Task: estimate the PBE result for In substituting for W in a sheet of WTe2 (8.33% In).
Answer: net spin moment of the cell 1 μB and largest spin moment on one atom 0.095 μB

Q: What does r2SCAN give for Fe incorporated on the Mn sublattice (FeMn) in MnZnS$_{2}$ [P4/mmm] (1 in 8)?
A: The density of states within about 0.4 eV of the Fermi level is 0.251 states/eV per atom, the spin polarisation near the Fermi level is -5.04 %, the net spin moment of the cell is 35.56 μB and the largest spin moment on one atom is 4.102 μB.

Q: What does PBE give for the (110) facet of Pt$_{2}$CuZn [Fm$\bar{3}$m] (8.5 Å film) (remark: doubtful)?
A: The density of states within about 0.2 eV of the Fermi level is 0.390 states/eV per atom.

Task: estimate the PBE result for a neutral Sb vacancy in Ga2AlInAs2BiSb [Pm] (32-atom cell).
Answer: computed gap between filled and empty levels 0.000 eV

Q: What does LDA give for the (110) facet of Heusler MnNi$_{2}$Sb (6.2 Å film)?
A: The work function is 4.79 eV.

Task: estimate the r2SCAN result for a two-dimensional structure of Hf$_{2}$ZrSnSe$_{8}$ (remark: doubtful: it includes the strain energy of another functional's geometry).
Answer: energy of mixing from HfZrSe4 and HfSnSe4 as such sheets 13.93 meV/atom

Q: What does MACE-MPA-0 (machine-learned potential) give for a neutral Si vacancy (VSi) (site 2 of 3) in TaSiC$_{2}$ [P3m1] (36-atom cell, from the pure elements)?
A: The formation energy is 4.66 eV.

Task: estimate the HSE06@PBE result for LiZnPS$_{4}$ [I$\bar{4}$].
Answer: computed smallest direct gap 4.245 eV

Task: estimate the PBEsol result for Ta incorporated on the Nb sublattice (TaNb) in NbS [P$\bar{6}$m2] (25% Ta).
Answer: density of states within about 0.4 eV of the Fermi level 0.579 states/eV per atom

Q: What does AM05 give for In$_{5}$GaSbAs$_{5}$ [Cm]?
A: The formation energy is -0.20 eV/atom.

Q: What does PBEsol give for diamond cubic Si [Fd-3m]?
A: The volume is 20.3 Å³/atom.
In the lab, Si (Fd-3m) shows a volume of 20.02 Å³/atom (298 K, diffraction).

Q: What does HSE03 give for the (0001) facet of hexagonal-diamond Ge [P6$_{3}$/mmc] (13.2 Å film, hydrogen-capped)?
A: The electron affinity is 3.80 eV.